Measurements on Hg3Tl2Se4 (C2/c) find an optical gap of 1.57 eV (at an unstated temperature). Within TASK, Hg3Tl2Se4 (space group No. 15) (on the r2SCAN+rVV10 structure) is found to have a calculated E_gap of 1.89 eV.

half-Heusler NiYSb was studied in HSE06, corrected for spin-orbit coupling, where its calculated E_gap equals 0.39 eV.

In the lab, BeS (F-43m) shows a band gap of 5.5 eV. zinc-blende BeS (on the r2SCAN structure) was studied in TASK, where its calculated E_gap equals 4.36 eV.

Within CAM-B3LYP, potassium red bronze (Mo3KO9) (on the r2SCAN+U structure) is found to have a calculated E_gap of 3.50 eV.

BaHgS2 (space group Pmc21) was studied in HSEsol, where its calculated E_gap equals 1.94 eV.

Experiment gives Tm2CdS4 (Fd-3m) a band gap of 2.4 eV (spinel). Within an optimally tuned hybrid, Tm2CdS4 (space group Fd-3m) (on the r2SCAN structure) (remark: 4f levels left out) is found to have a calculated E_gap of 2.79 eV.

Experimentally, Cs3Sb2I9 (P-3m1) has a band gap of 2.05 eV (layered perovskite). 2D layered perovskite Cs3Sb2I9 was studied in HSEsol, where its calculated E_gap equals 1.82 eV.

In experiments on ZrBaO3 (Pm-3m), the band gap is 4.97 eV (powder, 295 K, diffuse reflectance). cubic perovskite ZrBaO3 (on the r2SCAN structure) was studied in HISS, where its calculated E_gap equals 5.50 eV.

Within r2SCANh, ZnSeO3 (space group Pbca) is found to have a calculated E_gap of 5.60 eV.

In the lab, MnTbO3 (Pnma) shows a smallest direct gap of 1.7 eV (single crystal, 295 K, ellipsometry). Within RPBE, perovskite MnTbO3 (remark: 4f levels left out) is found to have a calculated E_gap of 0.95 eV.

As measured, AlCuS2 (I-42d) has a band gap of 3.5 eV (chalcopyrite). chalcopyrite AlCuS2 (on the r2SCAN structure) was studied in PBE0, where its calculated E_gap equals 3.86 eV.

As measured, Tl6SI4 (P4/mnc) has a band gap of 2.04 eV. Tl6SI4 (space group No. 128) was studied in r2SCAN0, where its calculated E_gap equals 3.08 eV.

Within vdW-DF2, xenotime TmPO4 (remark: 4f levels left out) is found to have a calculated E_gap of 5.64 eV.

Within r2SCAN with spin-orbit coupling, SrCd2Sb2 (space group P-3m1) (on the r2SCAN+rVV10 structure) is found to have a calculated E_gap of 0.17 eV.

In experiments on Tl3AsS4 (Pnma), the band gap is 1.8 eV. Within DD-RSH-CAM with spin-orbit coupling, Tl3AsS4 (space group Pnma) (on the r2SCAN+rVV10 structure) is found to have a calculated E_gap of 2.36 eV.

double perovskite WMgBa2O6 (space group No. 225) (on the r2SCAN structure) was studied in r2SCAN0, where its calculated E_gap equals 5.36 eV.

Measurements on ZrS2 (P-3m1) find a band gap of 1.82 eV. Within mBJ, 1T-ZrS2 (space group P-3m1) (on the r2SCAN+rVV10 structure) is found to have a calculated E_gap of 1.34 eV.

In the lab, Sn2RbBr5 (I4/mcm) shows an optical gap of 3.2 eV (powder, optical spectroscopy). Within BLYP, Sn2RbBr5 (space group No. 140) is found to have a calculated E_gap of 2.54 eV.

As measured, PdSe2 (Pbca) has a band gap of 0.5 eV (layered pentagonal, optical transmission and reflection). Within HSE06+D3, orthorhombic PdSe2 (space group No. 61) is found to have a calculated E_gap of 0.47 eV.

Within r2SCAN+D3, LaCsP4O12 (space group No. 4) is found to have a calculated E_gap of 6.12 eV.

Within PBE0, CuCdSe2O6 (space group No. 14) (on the r2SCAN structure) is found to have a calculated E_gap of 4.80 eV.

When SbSBr (Pnma) is measured, the optical gap is 2.2 eV (approximate, light absorption). Within HSE06 with spin-orbit coupling, SbSBr (space group Pnma) (on the r2SCAN+rVV10 structure) is found to have a calculated E_gap of 2.30 eV.

As measured, Fe2LuO4 (R-3m) has a band gap of 0.5 eV (optical spectroscopy). Within HSE06+D3, Fe2LuO4 (space group No. 166) (remark: D3 may have made this false) is found to have a calculated E_gap of 1.62 eV.

As measured, In2Na2GeS6 (Cc) has a band gap of 3.17 eV (powder, 298 K, UV-vis diffuse reflectance). In2Na2GeS6 (space group No. 9) (on the r2SCAN+rVV10 structure) was studied in G0W0 from HSE06, where its calculated E_gap equals 4.22 eV.

Experimentally, I (Cmce) has a band gap of 1.3 eV. Within r2SCANh, orthorhombic I (space group No. 64) is found to have a calculated E_gap of 1.89 eV.

In experiments on NaGe3P3 (Pmc21), the band gap is 2.06 eV (powder, diffuse reflectance). NaGe3P3 (space group No. 26) (on the r2SCAN structure) was studied in G0W0 from PBE, where its calculated E_gap equals 1.89 eV.

Within MS2, CaC2-type KO2 is found to have a calculated E_gap of 0.45 eV.

Measurements on HgIn2Se4 (I-4) find a band gap of 1.45 eV. HgIn2Se4 (space group I-4) was studied in r2SCAN0, where its calculated E_gap equals 2.36 eV.

As measured, CeO2 (Fm-3m) has a band gap of 3.19 eV. Within PBEsol, ceria (CeO2) (space group No. 225) is found to have a calculated E_gap of 1.96 eV.

Cs2PdSe8 (space group I41/acd) (on the r2SCAN+rVV10 structure) was studied in G0W0 from HSE06, where its calculated E_gap equals 2.56 eV.

Experiment gives Zr2Ba3S7 (P42/mnm) a band gap of 1.28 eV (single crystal, 295 K, photoluminescence peak). Within BLYP, Ruddlesden-Popper Zr2Ba3S7 (space group No. 136) is found to have a calculated E_gap of 0.96 eV.

In experiments on Sb2S3 (Pnma), the band gap is 1.7 eV (0 K). orthorhombic Sb2S3 was studied in HSEsol, where its calculated E_gap equals 1.76 eV.